Task: estimate the r2SCAN+U result for CrV2O6 (P-1).
Answer: cell volume per atom 12.8 Å³/atom

Task: estimate the DFT (r2SCAN) result for rhombohedral Tl2PaW3O12 (R-3m, No. 166).
Answer: cell volume per atom 16.4 Å³/atom

Q: What does DFT (r2SCAN) give for trigonal LiGdCu2As2 (P-3m1, No. 164)?
A: The cell volume per atom is 16.6 Å³/atom.

Q: What does DFT (r2SCAN) give for orthorhombic RuS2 (Pnnm, No. 58)?
A: The cell volume per atom is 15.4 Å³/atom.
Experimentally, RuS2 (Pa-3) has a volume of 14.72 Å³/atom (diffraction).

Task: estimate the DFT (r2SCAN) result for Sr6Pd2PtN (P21/c).
Answer: cell volume per atom 29.6 Å³/atom

Q: What does DFT (r2SCAN) give for hexagonal SrHgRuO5 (P63/m, No. 176)?
A: The cell volume per atom is 14.6 Å³/atom.

Task: estimate the DFT (r2SCAN) result for tetragonal La2Zn3GaAl4 (P-4m2, No. 115).
Answer: cell volume per atom 20.0 Å³/atom

Q: What does DFT (r2SCAN) give for tetragonal Sr2YPt4Ge3 (P-4m2, No. 115)?
A: The cell volume per atom is 21.1 Å³/atom.

Q: What does DFT (r2SCAN) give for monoclinic BaEu2Si3O10 (P21/m, No. 11)?
A: The cell volume per atom is 14.0 Å³/atom.

Q: What does DFT (r2SCAN) give for tetragonal Sc3Zr2Ag (P4/mmm, No. 123)?
A: The cell volume per atom is 22.5 Å³/atom.

Q: What does DFT (r2SCAN) give for tetragonal Ca2Zn3Ga4Sn (P-4m2, No. 115)?
A: The cell volume per atom is 20.0 Å³/atom.

Q: What does DFT (r2SCAN) give for orthorhombic ScAg3In (Cmcm, No. 63)?
A: The cell volume per atom is 18.7 Å³/atom.

Task: estimate the DFT (r2SCAN) result for trigonal ordered K0.5Li0.5CuSe (P-3m1, No. 164).
Answer: cell volume per atom 19.8 Å³/atom

Q: What does DFT (r2SCAN) give for rhombohedral RbCe2(PO4)3 (R-3c, No. 167)?
A: The cell volume per atom is 17.0 Å³/atom.

Task: estimate the DFT (r2SCAN) result for monoclinic SrPt2InSb (P21/m, No. 11).
Answer: cell volume per atom 23.2 Å³/atom

Task: estimate the DFT (r2SCAN) result for B19 TiPt (Pmma, No. 51).
Answer: cell volume per atom 15.5 Å³/atom
When TiPt (Pm-3m) is measured, the volume is 16.26 Å³/atom (diffraction).

Q: What does DFT (r2SCAN) give for TbCu(SO4)(OH)3 (Pnma)?
A: The cell volume per atom is 10.6 Å³/atom.
In experiments on it, the volume is 10.64 Å³/atom (223 K, diffraction).

Task: estimate the DFT (r2SCAN) result for tetragonal Ca2IrC (P4/mmm, No. 123).
Answer: cell volume per atom 24.9 Å³/atom

Task: estimate the r2SCAN+U result for trigonal SrInUBr6 (P-31c, No. 163).
Answer: cell volume per atom 40.0 Å³/atom

Task: estimate the r2SCAN+rVV10 result for monoclinic ordered Cs0.5K1.5CuAs (Pm, No. 6).
Answer: cell volume per atom 28.8 Å³/atom

Task: estimate the DFT (r2SCAN) result for orthorhombic Ba2Co4Si5 (Cmcm, No. 63).
Answer: cell volume per atom 16.6 Å³/atom

Task: estimate the r2SCAN+rVV10 result for monoclinic Sr2SnAsP (P21/m, No. 11).
Answer: cell volume per atom 30.4 Å³/atom

Task: estimate the r2SCAN+rVV10 result for monoclinic Sr2In2Bi2P (C2/m, No. 12).
Answer: cell volume per atom 30.6 Å³/atom

Task: estimate the DFT (r2SCAN) result for hexagonal ReB2 (P63/mmc, No. 194).
Answer: cell volume per atom 9.1 Å³/atom
In the lab, ReB2 (P63/mmc) shows a volume of 9.08 Å³/atom (diffraction).